Calculated properties

PBEsol gives LiNbO3-type MgTiO3 [R3c] (+2% uniaxial strain along [11-20], other dimensions held) (remark: without LO-TO splitting) a maximum zone-center phonon frequency (no LO-TO splitting) of 769 cm^-1. In the lab, unstrained MgTiO3 (R-3) shows a highest zone-centre phonon of 714 cm⁻¹ (powder, 293 K, Raman spectroscopy).
r2SCAN predicts that LiGaSnS4 [I-4] (remark: without LO-TO splitting) has a maximum zone-center phonon frequency (no LO-TO splitting) of 365 cm^-1.
HSE06 gives Ag6TeO6 [R-3, No. 148] (remark: doubtful: it relaxed to a cell whose proportions differ from the given one's by over 8%; without LO-TO splitting) a maximum zone-center phonon frequency (no LO-TO splitting) of 663 cm^-1.
PBEsol predicts that SrBaCu2As2 [P-3m1] (remark: without LO-TO splitting) has a maximum zone-center phonon frequency (no LO-TO splitting) of 197 cm^-1.
PBEsol predicts that Mg2PbSnS4 [Pmm2, No. 25] (remark: without LO-TO splitting) has a maximum zone-center phonon frequency (no LO-TO splitting) of 275 cm^-1.
PBEsol+D3(BJ) gives CdCaTe2 [P4/mmm, No. 123] (remark: without LO-TO splitting) a maximum zone-center phonon frequency (no LO-TO splitting) of 209 cm^-1.
MACE-MPA-0 (machine-learned potential) gives BaSrAsI [R3m, No. 160] (remark: without LO-TO splitting) a maximum zone-center phonon frequency (no LO-TO splitting) of 136 cm^-1.
r2SCAN predicts that Li2O [Fm-3m] (remark: without LO-TO splitting) has a maximum zone-center phonon frequency (no LO-TO splitting) of 546 cm^-1. As measured, Li2O (Fm-3m) has a highest zone-centre phonon of 520 cm⁻¹ (antifluorite, powder, Raman spectroscopy).
PET-OMAD-S (machine-learned potential) predicts that Ir4Sb4Se3S [R3, No. 146] (in the Ir4Bi4Se3S lattice) (remark: without LO-TO splitting) has a maximum zone-center phonon frequency (no LO-TO splitting) of 316 cm^-1.
MACE-MPA-0 (machine-learned potential) predicts that GaGeAs [R-3m] (remark: without LO-TO splitting) has a maximum zone-center phonon frequency (no LO-TO splitting) of 261 cm^-1.
BLYP predicts that δ-AuSn (remark: without LO-TO splitting) has a maximum zone-center phonon frequency (no LO-TO splitting) of 118 cm^-1.
PBEsol gives Cs2HgSiSe4 [I-4] (on the lattice of Cs2HgGeSe4) (remark: without LO-TO splitting) a maximum zone-center phonon frequency (no LO-TO splitting) of 389 cm^-1.
r2SCAN predicts that Pd5Sn7 [I4mm, No. 107] (uniaxial [100] strain of -3%) (remark: without LO-TO splitting) has a maximum zone-center phonon frequency (no LO-TO splitting) of 203 cm^-1.
PBEsol gives TlCd2BO3BrCl [R3, No. 146] (remark: without LO-TO splitting) a maximum zone-center phonon frequency (no LO-TO splitting) of 1235 cm^-1.
r2SCAN gives Cs2LiMoF6 [Fm-3m] (remark: without LO-TO splitting) a maximum zone-center phonon frequency (no LO-TO splitting) of 482 cm^-1.
r2SCAN+D3(BJ)-ATM predicts that Ba2AlTaO6 [Fm-3m, No. 225] (remark: without LO-TO splitting) has a maximum zone-center phonon frequency (no LO-TO splitting) of 789 cm^-1.
PBEsol predicts that ordered Cd0.25Zn0.75Se [R3m, No. 160] (-2.4% isotropic strain within the (11-20) plane) (remark: without LO-TO splitting) has a maximum zone-center phonon frequency (no LO-TO splitting) of 244 cm^-1.
HSE06 gives AlZn3 [R-3m] (+3% biaxial strain in the (0001) plane, other dimensions held) (remark: doubtful: it relaxed to a cell whose proportions differ from the given one's by over 8%; without LO-TO splitting) a maximum zone-center phonon frequency (no LO-TO splitting) of 266 cm^-1.
HSE06 predicts that Cu4S3O [I-42m, No. 121] (under 5 GPa pressure) (remark: without LO-TO splitting) has a maximum zone-center phonon frequency (no LO-TO splitting) of 439 cm^-1.
PBEsol gives TaVGa [Imma, No. 74] (remark: without LO-TO splitting) a maximum zone-center phonon frequency (no LO-TO splitting) of 408 cm^-1.
r2SCAN+D3(BJ)-ATM predicts that BaSiTeO6 [P-6c2, No. 188] (remark: without LO-TO splitting) has a maximum zone-center phonon frequency (no LO-TO splitting) of 819 cm^-1.
PET-MAD-S 1.6 (machine-learned potential) predicts that A15 Ta3Sb (remark: without LO-TO splitting) has a maximum zone-center phonon frequency (no LO-TO splitting) of 204 cm^-1.
PBEsol predicts that Ti2IrAl5 [C222, No. 21] (remark: without LO-TO splitting) has a maximum zone-center phonon frequency (no LO-TO splitting) of 372 cm^-1.
HISS gives HfRhPdSn [F-43m, No. 216] (remark: without LO-TO splitting) a maximum zone-center phonon frequency (no LO-TO splitting) of 158 cm^-1.
PET-OMAD-S (machine-learned potential) predicts that MgSiO3 post-perovskite [Cmcm, No. 63] (remark: without LO-TO splitting) has a maximum zone-center phonon frequency (no LO-TO splitting) of 800 cm^-1. In experiments on MgSiO3 (R-3), the highest zone-centre phonon is 802 cm⁻¹ (powder, 293 K, Raman spectroscopy).
WC gives TaW2N3 [P4/mmm, No. 123] (remark: without LO-TO splitting) a maximum zone-center phonon frequency (no LO-TO splitting) of 654 cm^-1.
MACE-MPA-0 (machine-learned potential) gives HgZn4SSe4 [R3m, No. 160] (+1% isotropic strain within the (10-10) plane) (remark: without LO-TO splitting) a maximum zone-center phonon frequency (no LO-TO splitting) of 288 cm^-1.
HSE06 predicts that Na2HgSiS4 [I-42m, No. 121] (-4.5% axial strain along [110] at fixed cross-section) (remark: without LO-TO splitting) has a maximum zone-center phonon frequency (no LO-TO splitting) of 559 cm^-1.
optPBE-vdW gives ScRuNiZn [Pmmm] (remark: without LO-TO splitting) a maximum zone-center phonon frequency (no LO-TO splitting) of 265 cm^-1.
r2SCAN+D3(BJ) predicts that KNa2SbO4 [I-42m] (on the lattice of RbNa2SbO4) (remark: without LO-TO splitting) has a maximum zone-center phonon frequency (no LO-TO splitting) of 712 cm^-1.
PET-OMat-S (machine-learned potential) gives Y6Co4NiPd [I4/mmm, No. 139] (+2.4% axial strain along [100] at fixed cross-section) (remark: without LO-TO splitting) a maximum zone-center phonon frequency (no LO-TO splitting) of 190 cm^-1.
PBEsol predicts that K2H2S [C2/c, No. 15] (remark: without LO-TO splitting) has a maximum zone-center phonon frequency (no LO-TO splitting) of 3969 cm^-1.